| Formula | Space group | System | measured | Functional | Remark | Result |
|---|---|---|---|---|---|---|
| Cu₂Cl₃ | R-3c, rhombohedral | - | - | DFT-LDA | - | density of states within about 0.2 eV of the Fermi level 1.075 states/eV per atom |
| V₂S₃Se | - | 2D sheet | - | DFT-LDA | - | net moment 0.00 μB per atom |
| AlBAs₂ | R3m, rhombohedral | - | - | GW (G0W0@PBEsol) | - | theoretical smallest direct gap 1.369 eV |
| PbWSe₄ | P2/m, monoclinic | - | - | rev-vdW-DF2 | - | energy of formation -0.23 eV per atom |
| Ga₂Al₃BN₆ | Cm, monoclinic | - | - | PET-MAD-S 1.6 (machine-learned potential) | - | volume 9.9 Å³ per atom |
| Sr2NbHfO6 | P4/mmm | - | - | MACE-MPA-0 (machine-learned potential) | without LO-TO splitting | top optical phonon 689 cm⁻¹ |
| ScGa₂AlN₄ | P-42m, tetragonal | - | - | GGA-PBEsol | without LO-TO splitting | top optical phonon 692 cm⁻¹ |
| rock-salt tin monotelluride | - | - | volume = 31.55 Å³/atom (diffraction) | r²SCAN | - | volume 32.3 Å³ per atom |
| Hf₃Ir | P6₃/mmc, hexagonal | at 5 GPa | - | rSCAN | - | volume 18.6 Å³ per atom |
| clinocervantite (antimony(III,V) oxide) | - | - | Sb2O4 (phase not stated): formation enthalpy = -907.5 kJ/mol (298 K) | SCAN | doubtful: it includes the strain energy of another functional's geometry | energy of formation -1.55 eV per atom |
| ScNbZr₂F₆ | Amm2, orthorhombic | at 1.5 GPa | - | r²SCAN+rVV10 | - | theoretical band gap 0.00 eV |
| beta-Ti₃Au | Pm-3n, cubic | -2% biaxial strain in the (001) plane | - | r²SCAN | - | density of states within about 0.2 eV of the Fermi level 0.874 states/eV per atom; energy relative to the unstrained cell 14.28 meV/atom; mean in-plane stress, positive in tension -6.689 GPa |
| Ti₅Al₂C₃ MAX phase | - | +3% biaxial strain in the (0001) plane | - | GGA-PBEsol | - | density of states within about 0.2 eV of the Fermi level 0.316 states/eV per atom; energy relative to the unstrained cell 26.27 meV/atom; mean in-plane stress, positive in tension 10.47 GPa |
| TiSi₃O₈ | C2, monoclinic | - | - | GGA-PBEsol | - | volume 17.2 Å³ per atom |
| Mg₂GeSiO₆ | Cc, monoclinic | +2.4% biaxial strain in the (010) plane, other dimensions held | - | GGA-PBEsol | - | mean distance to the nearest neighbour 1.766 Å; shortest distance from Mg to its first shell of neighbours 2.033 Å; longest distance from Mg to its first shell of neighbours 2.564 Å |
| LaNi₂Zn | P6₃/mmc, hexagonal | -2.4% biaxial strain in the (0001) plane | - | GGA-PBEsol | - | volume 15.3 Å³ per atom |
| GeSb2Se4 | I-4m2 | - | - | AM05 | - | energy of formation -0.17 eV per atom |
| ferroelectric lithium tantalate | - | -1% uniaxial strain along [11-20] | - | CHGNet 0.3.0 (machine-learned potential) | - | energy relative to the unstrained cell 0.500 meV/atom; uniaxial stress, positive in tension -1.420 GPa |
| LuOBiS2 | P4/nmm | - | - | PBE+D3(BJ) | - | bulk modulus 73 GPa |
| MoSe2 | - | sheet | - | PET-MAD-S 1.6 (machine-learned potential) | without LO-TO splitting | top optical phonon 351 cm⁻¹ |
| PbRu₃O₈ | Cmmm, orthorhombic | -1.5% biaxial strain in the (001) plane | - | SevenNet-0 (machine-learned potential) | - | energy relative to the unstrained cell 3.376 meV/atom; mean in-plane stress, positive in tension -3.100 GPa |
| Tl₂OsCl₃Br₃ | Fmm2, orthorhombic | +2.4% biaxial strain in the (001) plane | - | GGA-PBEsol | - | longest distance from Os to its first shell of neighbours 2.470 Å; strain normal to the (001) plane -2.857 % |
| SBT | I4/mmm, tetragonal | -1% biaxial strain in the (001) plane | - | PET-OMAD-S (machine-learned potential) | - | energy relative to the unstrained cell 2.883 meV/atom; mean in-plane stress, positive in tension -3.559 GPa |
| indium monosulfide | - | 2D sheet, +1.6% uniaxial strain in its plane, at right angles to a shortest lattice vector | - | HSE | - | theoretical band gap 2.47 eV |